Computed values

compound  space group  case  theory  remark  result  observed
cubic CrBaF6  Fm-3m, No. 225  -  DFT-PBEsol  -  bulk modulus 46 GPa  -
rhombohedral Hg2Cd5S7  R3m, No. 160  -  Stillinger-Weber (force field)  -  volume 24.9 Å³ per atom  -
tetragonal Fe3RuTi4  I4/mmm, No. 139  -2.25% biaxial strain in the (001) plane  DFT-r2SCAN  -  volume 12.8 Å³ per atom  -
tetragonal Ni3Pt2CoSi6  P4mm, No. 99  -1% uniaxial strain along [110]  MACE-MPA-0 (machine-learned potential)  -  energy relative to the unstrained cell 0.918 meV/atom; uniaxial stress, positive in tension -2.325 GPa  -
hexagonal ScYLa2O6  P-6m2, No. 187  -1% uniaxial strain along [0001]  DFT-r2SCAN  -  volume 19.6 Å³ per atom  -
orthorhombic SnMoTe4  Cmc2_1, No. 36  on the lattice of ZrSnTe4  mBEEF  -  magnetic moment 0.22 μB per atom  -
cubic FeNaCs2F6  Fm-3m, No. 225  -  MACE-MPA-0 (machine-learned potential)  -  volume 18.0 Å³ per atom  volume 16.68 Å³/atom (diffraction)
tetragonal Al2PtZn2IrMn2  P-4m2, No. 115  -  DFT (LDA)  -  density of states within about 0.2 eV of the Fermi level 0.276 states/eV per atom; spin polarisation near the Fermi level 43.41 %; largest spin moment on one atom 3.319 μB  -
hexagonal In9Ir2Sr  P6/mmm, No. 191  +2.4% biaxial strain in the (11-20) plane  DFT-PBEsol  -  volume 24.6 Å³ per atom  -
Ag2ZnAlTe4  Ama2  -  DFT-PBEsol  -  density of states within about 0.4 eV of the Fermi level 0.322 states/eV per atom; energy relative to the I-4 order 9.567 meV/atom  -
Ti3Mo5  Pbam  -  optB88-vdW  doubtful: it includes the strain energy of another functional's geometry  energy relative to the Cmmm structure 43.50 meV/atom  -
MgHgS2  Cm  -  DFT-r2SCAN  -  calculated band gap 1.48 eV  -
monoclinic V3CuO8  C2/m, No. 12  -  DFT-r2SCAN  doubtful: the result may have an error that comes from the set-up or the analysis  magnetic moment 0.00 μB per atom  -
tetragonal Mo2LaSiGeC  P4mm, No. 99  -  DFT-r2SCAN  -  volume 16.7 Å³ per atom  -
trigonal CrMgRbCl6  P312, No. 149  spins alternating (10-10) planes  DFT-r2SCAN  -  density 2.454 g/cm³; mean distance to the nearest neighbour 2.476 Å  -
VSnPtTe6  Cm  -  MACE-MPA-0 (machine-learned potential)  -  shear modulus (Hill average) 11.87 GPa; Young's modulus (Hill average) 32.18 GPa; Poisson's ratio (Hill average) 0.356; longitudinal speed of sound in a polycrystal 2.683 km/s; transverse speed of sound in a polycrystal 1.270 km/s; elastic Debye temperature 139.5 K  -
trigonal IrRbS2  P-3m1, No. 164  -  DFT (LDA)  -  elastic Debye temperature 304.9 K  -
Eu3ScPt4  P4/mmm  -  DFT-r2SCAN  -  volume 21.5 Å³ per atom  -
orthorhombic CuCoBa2N2  Pmmm, No. 47  on the lattice of Ca2CoCuN2  PBEsol+DMFT  -  calculated band gap 0.00 eV  -
monoclinic La6GeTe3S2  C2/m, No. 12  +2.4% uniaxial strain along [010]  EV93  -  density of states within about 0.4 eV of the Fermi level 0.521 states/eV per atom  -
GaB3N2P2  -  sheet  WC  -  electron affinity 3.49 eV  -
orthorhombic Ta2LuLaN4O2  Fmm2, No. 42  -  DFT-HSE06  -  calculated band gap 1.95 eV  -
SnGe5  Cm  -  GFN1-xTB (tight binding)  -  volume 25.4 Å³ per atom  -
orthorhombic CsCNS  Pbcm, No. 57  -  DFT-r2SCAN  -  calculated band gap 4.54 eV  -